When Hf1 P2 Sn3 Zr4 (#69) is calculated with HSE06 (remark: without LO-TO splitting), the top zone-centre optical mode is 510 cm^-1.
We ran HSE06 on As1 Ti2 (#129) and found that its calculated energy gap is 0.00 eV.
We ran r2SCAN on Cd2 Mg1 Sn2 Te5 (#119) and found that its hole conductivity effective mass (directional harmonic mean) is 0.578 m0.
In experiments on Zr2CS (P63/mmc), the resistivity is 176 μΩ cm (211 MAX phase, hexagonal, ceramic, 99.2% dense, 293.15 K, four-probe). We ran r2SCAN on Zr₂CS MAX phase and found that its 300 K lattice-scattering resistivity in the basal plane is 13.20 uOhm cm, its 300 K lattice-scattering resistivity along c is 27.31 uOhm cm, its EPC constant λ is 0.158 and its electron mean free path at 300 K is 19.71 nm.
We ran PBEsol on Pb3 S2 Se4 Sn3 (#5) ((010)-plane biaxial strain: -0.5%) and found that its strain energy per atom is 0.434 meV/atom and its direction-averaged in-plane stress σip (positive for tension) is -0.531 GPa.
In the lab, unstrained Mg3Sb2 (P-3m1) shows a volume of 26.18 Å³/atom (diffraction). We ran PET-OMat-S (machine-learned potential) on α-Mg₃Sb₂ (uniaxial [0001] strain of +1%) and found that its volume per atom is 26.7 Å³ per atom.
We ran HSE06 on InAl2P2Sb (Imm2) and found that its calculated smallest direct gap is 0.868 eV.
When NiSi2 (Fm-3m) (-2.25% biaxial strain in the (110) plane) is calculated with CHGNet 0.3.0 (machine-learned potential) (remark: without LO-TO splitting), the top zone-centre optical mode is 258 cm^-1.
When Au1 S1 Se1 Y1 (#35) is calculated with PBEsol (remark: without LO-TO splitting), the top zone-centre optical mode is 297 cm^-1.
When Ag1 Cu2 Ir1 (#10) is calculated with PBEsol, the lowest zone-center optical phonon frequency (negative if imaginary) is 68.40 cm^-1, the EPC constant λ is 0.495 and the electron mean free path at 300 K is 8.403 nm.
We ran PBEsol on B5 N3 Sb2 (#44) and found that its E_f is -0.08 eV/atom.
When Cu1 Sc2 Si2 (#127) is calculated with r2SCAN, the 300 K lattice-scattering resistivity in the basal plane is 35.48 uOhm cm, the 300 K lattice-scattering resistivity along c is 32.61 uOhm cm, the EPC constant λ is 0.371 and the electron mean free path at 300 K is 5.261 nm.